{"compound": "Sc₂AsS", "space_group": "R-3m", "method": "r²SCAN", "calculated band gap [eV]": 0.00}
{"compound": "RbAlTe₂", "space_group": "I4/mcm", "method": "r2SCAN+rVV10", "magnetic moment [μB/atom]": 0.00}
{"compound": "Mg₇Cd₈Zn₁₆SnTe₃₂", "space_group": "P-42m", "method": "HSEsol", "volume [Å³/atom]": 30.9}
{"compound": "Zn₂In₂GaAs₃Te₂", "space_group": "C2", "method": "DD-r2SCANH with spin-orbit coupling", "calculated band gap [eV]": 1.11}
{"compound": "K₃TlTiO₂F₄", "space_group": "Cm", "method": "r2SCAN+rVV10", "density [g/cm³]": 4.34, "energy above competing phases [meV/atom]": 36, "cohesive energy [eV/atom]": 4.61}
{"compound": "MnSbSiO₈", "space_group": "C222₁", "method": "r2SCAN+rVV10", "formation energy [eV/atom]": -1.69}
{"compound": "Ca₂NiO₄", "space_group": "Cmce", "method": "r²SCAN", "calculated least direct gap [eV]": 0.15}
{"compound": "Cs₃Zn₂InBi₃", "space_group": "Pmmn", "method": "r2SCAN+rVV10", "bulk modulus [GPa]": 20}
{"compound": "NaNb₈O₁₄", "space_group": "Pbam", "method": "r²SCAN", "density [g/cm³]": 5.84, "energy above competing phases [meV/atom]": 24, "cohesive energy [eV/atom]": 6.66, "states at Fermi level [per eV per atom]": 0.17}
{"compound": "TlZr2S4", "space_group": "P21/m", "system": "(001) surface", "method": "r²SCAN", "surface energy [J/m2]": 0.13}
{"compound": "Co3Pt", "space_group": "P2/m", "method": "r²SCAN", "largest atomic moment [μB]": 2.13, "magnetisation [T]": 1.49, "size of the spin polarisation at Fermi level [%]": 71, "lead of parallel spins over the best other order [meV per magnetic atom]": 27, "lab value": "Co3Pt (phase not stated): saturation magnetisation 1.382 T"}
{"compound": "Sr₃PoO₆", "space_group": "P2₁/c", "method": "r²SCAN", "bulk modulus [GPa]": 102}
{"compound": "RbHf₃N₄", "space_group": "P6₃mc", "method": "PBEsol", "shear modulus [GPa]": 88, "Young's modulus [GPa]": 223}
{"compound": "MgSc2Se4", "space_group": "P6122", "method": "r²SCAN", "magnetic moment [μB/atom]": 0.00}
{"compound": "Ba₃PtO₄", "space_group": "Cmm2", "method": "r²SCAN", "shear modulus [GPa]": 40, "Young's modulus [GPa]": 104}
{"compound": "Ni₂SbTe₂", "space_group": "P6₃/mmc", "method": "r²SCAN", "volume [Å³/atom]": 21.7, "lab value": "volume 20.63 Å³/atom (diffraction)"}
{"compound": "Sr2(SO4)2·H2O", "space_group": "P3121", "method": "r²SCAN", "volume [Å³/atom]": 13.1}
{"compound": "SmRuGe", "space_group": "I4/mmm", "method": "r²SCAN", "remark": "4f levels left out", "calculated band gap [eV]": 0.00}
{"compound": "Na3LiCd4Al4P8", "space_group": "P1", "method": "r²SCAN", "shear modulus [GPa]": 27, "Young's modulus [GPa]": 68}
{"compound": "Zr₄GeN₂", "space_group": "Cmcm", "system": "neutral vacant nitrogen site", "method": "r²SCAN", "change of the net moment by a vacancy [μB]": 0.00}
{"compound": "ZnBeGe₂N₄", "space_group": "I-4", "method": "B3LYP", "calculated band gap [eV]": 4.07}
{"compound": "MoFe7As16", "space_group": "P2/m", "system": "(130) surface", "method": "r²SCAN", "surface energy [J/m2]": 1.45}
{"compound": "W₂N₃", "space_group": "P6₃/mcm", "system": "(10-12) surface", "method": "r²SCAN", "surface energy [J/m2]": 2.40}
{"compound": "Cs₂MgTe₂", "space_group": "P4₂/mcm", "method": "r2SCAN+rVV10", "formation energy [eV/atom]": -1.25}
{"compound": "Dy2Ru2GaSi3", "space_group": "P21/m", "method": "r²SCAN", "remark": "4f moments left out", "magnetic moment [μB/atom]": 0.00}
{"compound": "GaAlTe2", "space_group": "Cm", "method": "r2SCAN+rVV10", "bulk modulus [GPa]": 23}
{"compound": "MgTiPd2", "space_group": "Fm-3m", "method": "r²SCAN", "mean energy of a set of vacancies [eV]": 1.25}
{"compound": "NaZr₂TaC₂S₂", "space_group": "R-3m", "system": "(0001) surface", "method": "the study of adsorption in HSE06 (starting from r2SCAN's structures)", "adsorption energy of H by HSE06 [eV]": 0.46}
{"compound": "CsSc9Te12", "space_group": "P-31m", "method": "r2SCAN+rVV10", "volume [Å³/atom]": 32.9}
{"compound": "CsMgSiTe₃", "space_group": "P2₁/c", "method": "r2SCAN+rVV10", "bulk modulus [GPa]": 16}
{"compound": "pyrochlore In₂Ru₂O₇", "method": "HSE06", "calculated least direct gap [eV]": 1.91}
{"compound": "Tl₂ReTc₃O₁₆", "space_group": "I-4", "method": "r2SCAN+rVV10", "magnetic moment [μB/atom]": 0.00}